DFT-PBEsol run on Y₂Ga in I4/mmm finished: lowest optical phonon at the zone centre (negative if imaginary) = 100.6 cm⁻¹
DFT-HSE06 run on SrAlF6 in Fm-3m, on the lattice of CaAlF6 finished: lowest optical phonon at the zone centre (negative if imaginary) = -95.99 cm⁻¹
DFT-PBEsol run on ZrAuZn in I4mm finished: lowest optical phonon at the zone centre (negative if imaginary) = 123.6 cm⁻¹
PET-OMAD-S (machine-learned potential) run on Mn₂P in I4/mcm finished: lowest optical phonon at the zone centre (negative if imaginary) = 199.9 cm⁻¹
rVV10 run on FeV2S6 in C2/m finished: lowest optical phonon at the zone centre (negative if imaginary) = -158.9 cm⁻¹
PET-MAD-S 1.6 (machine-learned potential) run on CaCdMgSi₂ in I4̄m2 finished: lowest optical phonon at the zone centre (negative if imaginary) = 95.04 cm⁻¹
DFT-PBEsol run on LiRb₂TeF in P4/mmm finished: lowest optical phonon at the zone centre (negative if imaginary) = -287.9 cm⁻¹
MACE-MPA-0 (machine-learned potential) run on Hf4CO in P2/m finished: lowest optical phonon at the zone centre (negative if imaginary) = 74.07 cm⁻¹
DFT-PBEsol run on TiCu2Ga in P4/mmm finished: lowest optical phonon at the zone centre (negative if imaginary) = 127.1 cm⁻¹, resistivity from phonons at 300 K (in the basal plane) = 34.73 μΩ cm, resistivity from phonons at 300 K (along c) = 16.02 μΩ cm, electron-phonon coupling constant λ = 0.499, electrons' mean free path at 300 K = 3.226 nm
DFT-PBEsol run on AgIn₃As₂Te₂ in P4̄m2 finished: lowest optical phonon at the zone centre (negative if imaginary) = 27.77 cm⁻¹
PET-OMat-S (machine-learned potential) run on GaB₃N₃P in R3m finished: lowest optical phonon at the zone centre (negative if imaginary) = 131.5 cm⁻¹
DFT-r2SCAN run on SrSnO3 in Imma finished: lowest optical phonon at the zone centre (negative if imaginary) = 72.39 cm⁻¹, mean electronic relative permittivity = 3.967, long-wavelength refractive index (mean over directions) = 1.992
PET-OMat-S (machine-learned potential) run on Hf₂CrIn in P4/mmm, +0.8% axial strain in the [100] direction finished: lowest optical phonon at the zone centre (negative if imaginary) = 76.36 cm⁻¹
Stillinger-Weber (force field) run on ordered Hg₀.₅Cd₀.₅Se in Pmc2₁ finished: lowest optical phonon at the zone centre (negative if imaginary) = 52.53 cm⁻¹
DFT (LDA) run on Ti₂N in P3̄m1, shear strain of +3.6% between the [112̄0] and [11̄00] directions finished: lowest optical phonon at the zone centre (negative if imaginary) = 192.3 cm⁻¹
r2SCAN+rVV10 run on ordered Hf₀.₅Zr₀.₅S₁.₅Te₀.₅ in P3m1 finished: lowest optical phonon at the zone centre (negative if imaginary) = 20.01 cm⁻¹
DFT (LDA) run on ZrSnSSe₃ in Cm finished: lowest optical phonon at the zone centre (negative if imaginary) = 26.93 cm⁻¹
DFT-PBEsol run on Ba2HfO4 in I4/mmm, on the lattice of Ba2GeO4 finished: lowest optical phonon at the zone centre (negative if imaginary) = 110.4 cm⁻¹, mean electronic relative permittivity = 4.610, long-wavelength refractive index (mean over directions) = 2.147, birefringence (extraordinary less ordinary index) = 0.043
DFT-HSE06 run on CsCl-type RhIn in Pm-3m, -0.8% biaxial strain in the (110) plane finished: lowest optical phonon at the zone centre (negative if imaginary) = 170.8 cm⁻¹
DFT-PBEsol run on BeCdO2 in I-42d, at 3 GPa finished: lowest optical phonon at the zone centre (negative if imaginary) = 119.5 cm⁻¹, mean lattice thermal conductivity at 300 K = 9.091 W/(m K), lattice thermal conductivity across the c axis at 300 K = 9.398 W/(m K), lattice thermal conductivity along the c axis at 300 K = 8.477 W/(m K), mean lattice thermal conductivity at 300 K with a single isotope of each element = 9.333 W/(m K)
DFT-PBEsol run on Zr₆C₂N in P3̄1m finished: lowest optical phonon at the zone centre (negative if imaginary) = 157.5 cm⁻¹
DFT-r2SCAN run on PtCoO₂ in R3̄m finished: lowest optical phonon at the zone centre (negative if imaginary) = 164.0 cm⁻¹
DFT-r2SCAN run on α-ZnP2 in P43212 finished: lowest optical phonon at the zone centre (negative if imaginary) = 60.25 cm⁻¹, mean electronic relative permittivity = 9.009, long-wavelength refractive index (mean over directions) = 3.002; vs expt.: refractive index = 3.28 (single crystal, at 632.8 nm, in the basal plane, 293 K)
DFT-r2SCAN run on MoSi2-type Au2Al in I4/mmm, +0.5% biaxial strain in the (001) plane finished: lowest optical phonon at the zone centre (negative if imaginary) = 87.39 cm⁻¹
PET-OMat-S (machine-learned potential) run on Cs₂SrOsO₆ in Fm3̄m finished: lowest optical phonon at the zone centre (negative if imaginary) = 80.45 cm⁻¹
PET-MAD-S 1.6 (machine-learned potential) run on Zn4Se3Te in Cm finished: lowest optical phonon at the zone centre (negative if imaginary) = 51.53 cm⁻¹
DFT-HSE06 run on KLaIn₂I₅Cl in P1 finished: lowest optical phonon at the zone centre (negative if imaginary) = 23.60 cm⁻¹
DFT-PBEsol run on ordered In₀.₄Al₀.₆P₀.₈As₀.₂ in R3m, with the lattice vectors of In₂Ga₃P₄As finished: lowest optical phonon at the zone centre (negative if imaginary) = 39.27 cm⁻¹
GFN1-xTB (tight binding) run on skippenite (Bi₂Se₂Te), (0001) biaxial strain, ε = -1.5% finished: lowest optical phonon at the zone centre (negative if imaginary) = 51.34 cm⁻¹
DFT-PBEsol run on V₂Ga in I4/mmm finished: lowest optical phonon at the zone centre (negative if imaginary) = 217.3 cm⁻¹, resistivity from phonons at 300 K (in the basal plane) = 20.64 μΩ cm, resistivity from phonons at 300 K (along c) = 101.7 μΩ cm, electron-phonon coupling constant λ = 0.385, electrons' mean free path at 300 K = 3.743 nm
rVV10 run on PtTeCl₂ in P2₁/m finished: lowest optical phonon at the zone centre (negative if imaginary) = 41.14 cm⁻¹
DFT-PBEsol run on SnMg₃O₄ in P4̄m2 finished: lowest optical phonon at the zone centre (negative if imaginary) = -112.8 cm⁻¹